crystal & space group & system & method & remark & result & observed \\
\hline
AlAsGaP & Pmc2$_1$, no. 26 & - & DFT-PBEsol & - & distance from arsenic to the furthest atom in its first coordination sphere 2.453 Å & - \\
MgCdGeSiO6 & R3 & - & r²SCAN+rVV10 & - & hole effective mass (harmonic mean over directions) 1.989 mₑ & - \\
intermetallic Ti$_2$ZnSn & Pmmm, no. 47 & at 3 GPa & r²SCAN+rVV10 & - & calculated band gap 0.00 eV & - \\
MoO$_9$Te$_2$ & P-3m1, no. 164 & - & GLLB-SC & - & calculated band gap 1.86 eV & - \\
intermetallic Mn$_5$Co$_3$ & Im-3m, no. 229 & - & DFT-PBEsol & doubtful & D$_{calc}$ 8.403 g/cc; average nearest-neighbor distance ⟨d$_{NN}$⟩ 2.438 Å; a 5.630 Å; Mn-site bond length averaged over the 8 nearest neighbours 2.438 Å & - \\
SnCSi6 & R3m & - & GFN1-xTB (tight binding) & - & C$_{44}$ 27.51 GPa & - \\
Ni & Fm-3m, no. 225 & - & DFT (r2SCAN) & - & C$_{12}$ 169.7 GPa; C$_{44}$ 137.8 GPa; highest spin moment of any atom 0.767 μB; ν$_H$ 0.294; polycrystalline longitudinal sound velocity 6.140 km/s; speed of sound (shear waves, polycrystal) 3.318 km/s & C12 = 147 GPa (fcc, single crystal), C44 = 118.5 GPa (298 K), ordered moment = 0.6 μB (fcc, for Ni, 0 K, neutron diffraction), Poisson's ratio = 0.31 (fcc), longitudinal speed of sound = 6040 m/s (298 K), transverse speed of sound = 2.96 km/s (polycrystal, 293 K) \\
BInNP & P3m1, no. 156 & - & DFT-PBEsol & - & atomic volume 13.7 Å^3/atom & - \\
Y3Co2Si2 & Pbcm & - & DFT-PBE & - & ΔE$_f$ -0.65 eV/atom & - \\
tungsten selenide WSe$_3$ & P4/ncc, no. 130 & - & DFT-PBE & - & average electron effective mass 0.71 mₑ & - \\
strontium zinc iron oxide Sr$_3$ZnFe$_2$O$_6$ & P4/mmm, no. 123 & - & PET-OMat-S (machine-learned potential) & - & shear modulus (VRH average) 53.96 GPa; Hill Young's modulus E$_H$ 135.5 GPa; C$_{11}$ 195.4 GPa; C$_{12}$ 108.6 GPa; C$_{13}$ 30.10 GPa; C$_{33}$ 141.1 GPa & - \\
Cs2LaYZn2Te6 & C2/m & -1% uniaxial strain along [001] & DFT-PBE & - & average electron effective mass 0.35 mₑ & - \\
indium gallium antimonide InGa$_2$Sb$_3$ & P3m1, no. 156 & at 1.5 GPa & DFT (r2SCAN) & doubtful: the gap is so narrow that the bands may be crossed or inverted & calculated smallest direct gap 0.083 eV & - \\
TiCrAlC & P-3m1 & +1% biaxial strain in the (0001) plane & DFT-PBE & - & a 2.992 Å; unit-cell edge length c 13.04 Å; D$_{calc}$ 4.559 g/cc; average nearest-neighbor distance ⟨d$_{NN}$⟩ 2.201 Å; distance from chromium to the closest atom in its first coordination shell 2.000 Å; distance from chromium to the furthest atom in its first coordination sphere 2.000 Å & - \\
fcc Cu & - & - & DFT-PBE & - & bulk elastic modulus 147 GPa & bulk modulus = 137.1 GPa (300 K, ultrasonic pulse-echo) \\
Sr2TiSnO6 & I4/m & +1% uniaxial strain along [001] & DFT-PBE & - & total energy per atom referenced to zero strain 0.825 meV/atom; uniaxial stress σ (positive in tension) 2.134 GPa & - \\
Co$_3$GeHfSi$_3$Ti & Pm, no. 6 & under +2.25% shear between [010] and [001] & DFT-PBEsol & - & calculated band gap 0.00 eV & - \\
lithium iron phosphide Li$_2$Fe$_{12}$P$_7$ & P-6, no. 174 & - & DFT-PBE & - & ΔE$_f$ -0.54 eV/atom & - \\
MgHgO2 & P3m1 & - & PET-OMat-S (machine-learned potential) & - & shear modulus (VRH average) 29.80 GPa; Hill Young's modulus E$_H$ 80.49 GPa; C$_{11}$ 118.2 GPa; C$_{12}$ 70.66 GPa; C$_{13}$ 59.16 GPa; C$_{33}$ 211.5 GPa & - \\
rutile TiO2 & P42/mnm & -3% biaxial strain in the (100) plane & DFT-PBE & - & total energy per atom referenced to zero strain 19.22 meV/atom; mean biaxial stress (tension positive) -9.664 GPa & - \\
S$_2$Se$_2$SnW & P2/m, no. 10 & at 2 GPa & optB88-vdW & - & atomic volume 22.0 Å^3/atom & - \\
W2Ti2Si3Ge & Pm & - & DFT (r2SCAN) & doubtful: it includes the strain energy of another functional's geometry & ΔE$_f$ -0.19 eV/atom & - \\
GeO$_8$Si$_3$ & P2/m, no. 10 & - & SevenNet-l3i5 (machine-learned potential) & - & ΔE$_f$ -2.34 eV/atom & - \\
tungsten molybdenum oxide WMoO$_6$ & Cmm2, no. 35 & at 9 GPa & DFT (r2SCAN) & doubtful & average electron effective mass 0.38 mₑ & - \\
hafnium tin oxide HfSnO$_4$ & P2$_1$/m, no. 11 & - & DFT-PBE & - & average electron effective mass 0.42 mₑ & - \\
manganese nickel nitride Mn$_3$NiN & P-4m2, no. 115 & - & DFT-PBEsol & - & net spin moment 0.00 Bohr magnetons per atom & - \\
indium gallium aluminum antimonide In$_3$GaAl$_2$Sb$_6$ & P-4m2, no. 115 & - & MACE-MPA-0 (machine-learned potential) & - & C$_{44}$ 28.00 GPa; ν$_H$ 0.305; Vickers hardness H$_V$ from an empirical formula 3.092 GPa; polycrystalline longitudinal sound velocity 3.798 km/s; speed of sound (shear waves, polycrystal) 2.013 km/s; θ$_D$^el 209.2 K & - \\
intermetallic CoNiAl$_2$ & P2/m, no. 10 & +1.5% biaxial strain parallel to (010), zero out-of-plane strain & DFT-PBE & - & net spin moment 0.22 Bohr magnetons per atom & - \\
Sc$_2$Se$_2$Te & R-3m, no. 166 & - & rVV10 & - & average electron effective mass 0.77 mₑ & - \\
F$_4$K$_2$OTe & Cmcm, no. 63 & at 3 GPa & DFT (r2SCAN) & - & average electron effective mass 2.10 mₑ & - \\
intermetallic Pt$_2$GaBi & Pmmn, no. 59 & - & rev-vdW-DF2 & - & lowest zone-center optical phonon frequency (negative if imaginary) -73.84 cm^-1 & - \\
Al3PAs2 & P3m1 & +0.5% biaxial strain in the (11-20) plane & DFT-PBE & - & hole effective mass (harmonic mean over directions) 0.289 mₑ; total energy per atom referenced to zero strain 0.514 meV/atom; mean biaxial stress (tension positive) 0.757 GPa & - \\